First-principles data

formula  symmetry  system  method  remark  result  measured
Ti₅HfC₅  C2/m, #12  isolated Cu solute atom  r²SCAN  -  heat of solution of Cu 1.48 eV; heat of solution of Cu at saturation 1.58 eV; change of volume by one atom of Cu 10.2 Å³; excess of the heat at saturation over that from the element 0.10 eV  -
SrMg6In2  P4/mmm  (112) surface  r²SCAN  -  work function 3.8 eV  -
Au₂SrGe₂  I4/mmm, #139  -  r²SCAN  -  density 9.70 g/cm³; energy above competing phases -7 meV/atom; cohesive energy 3.79 eV/atom; states at Fermi level 0.30 per eV per atom  density 9.89 g/cm³ (ThCr2Si2 type, X-ray density, X-ray diffraction)
1T-HfS₂  P3̄m1, #164  -  HSE06+D3  -  computed least direct gap 2.66 eV; computed band gap with spin-orbit coupling 1.57 eV; density 6.32 g/cm³; energy above competing phases -80 meV/atom  band gap 1.7 eV, density 6.03 g/cm³
CaGa2B2O7  Cmcm  -  an estimate of Ce³⁺'s light (r²SCAN+U ΔSCF and a learned potential's force constants, scaled to measurement)  -  estimated energy of Ce³⁺'s 5d-4f emission 3.96 eV  -
monoclinic CoGe  -  -  r²SCAN  -  formation energy 0.0 eV per atom  -
Zn₂BO₄H  P2₁, #4  -  HSE06  -  computed band gap 5.0 eV  band gap 5.33 eV (powder, 295 K, diffuse reflectance)
HfBa₂O₄  I4/mmm, #139  -  r²SCAN  -  bulk modulus 120 GPa  -
CoHfP  Pnma, #62  -  PBEsol  -  mean surface energy of the equilibrium shape 2.365 J/m²; share of the equilibrium shape on its main form of face 30 %; flatness of the equilibrium shape 1.04; elongation of the equilibrium shape 1.02; sphericity of the equilibrium shape 0.95; formation energy of a 5 nm particle -0.987 eV per atom  -
Al₇Ga₂₄YN₃₂  P1, #1  -  r²SCANh  -  magnetic moment 0.0 μB per atom  -
K2InBi2  C2/m  -  r²SCAN+rVV10  -  formation energy -0.4 eV per atom  -
Au₂Sr  Imma, #74  -  LDA  -  bulk modulus 79 GPa  -
Zn₃Tl₂F₈  C2/m, #12  -  a hybrid's calculation of manganese's light (HSE06 ΔSCF on r²SCAN+U's structure, scaled to measurement)  -  energy of Mn²⁺'s emission 2.034 eV  -
CsSb₂Se₄  P1̄, #2  -  HSE06  -  computed band gap 1.6 eV  -
TaMoB  Cmcm  (010) surface  r²SCAN  -  surface energy 3.8 J/m²  -
Al₂MgCaBa₂F₁₄  C2/c, #15  -  r²SCAN  -  density 4.26 g/cm³; energy above competing phases -9 meV/atom; cohesive energy 5.44 eV/atom  density 4.18 g/cm³ (usovite, measured specific gravity)
Zr₆ON(011̄5) surface  R32, #155  -  r²SCAN  -  surface energy 2.0 J/m²  -
monoclinic Sr₂SiO₄  -  -  a search for surface states (r²SCAN)  may differ on a face or cut of like energy  computed reach of filled surface states into the gap 0.00 eV  -
Al₂Ti₅(203̄) surface  C2/m, #12  -  r²SCAN  -  surface energy 1.9 J/m²  -
GaSbTe₂  R3̄m, #166  -  r²SCAN+rVV10  -  computed band gap 0.0 eV  -
TcU₂  Cmmm, #65  -  r²SCAN+rVV10  -  bulk modulus 158 GPa  -
D022 Ga₃Ta  -  -  r²SCAN  -  bulk modulus 143 GPa  -
CeAgZnAs2  P3m1  -  r²SCAN+rVV10  -  bulk modulus 77 GPa  -
Al₃Th  P6₃/mmc, #194  -  r²SCAN  -  volume 21 Å³ per atom  -